Computed values

calcium platinum germanide Ca2Pt2Ge (space group #15)
functional: PBE
volume: 21.5 Å³ per atom

ThCsBrCl4 (space group #62)
functional: r2SCAN+rVV10
volume: 36.6 Å³ per atom

silver copper oxide Ag2Cu7O8 (space group #47)
functional: r2SCAN
volume: 11.4 Å³ per atom

gadolinium rhodium silicide GdRh3Si2 (space group #191)
functional: r2SCAN
volume: 16.0 Å³ per atom

rubidium potassium nickel phosphide RbKNiP2 (space group #63)
functional: r2SCAN
volume: 25.2 Å³ per atom

Fe3Co8Ga (space group Immm)
functional: PBE
volume: 11.4 Å³ per atom

bismuthyl fluoride (space group #189)
functional: r2SCAN
volume: 13.8 Å³ per atom
observed: BiOF (P4/nmm): volume = 14.66 Å³/atom (diffraction)

Fe2P-type Pd2Ge
functional: r2SCAN
volume: 15.1 Å³ per atom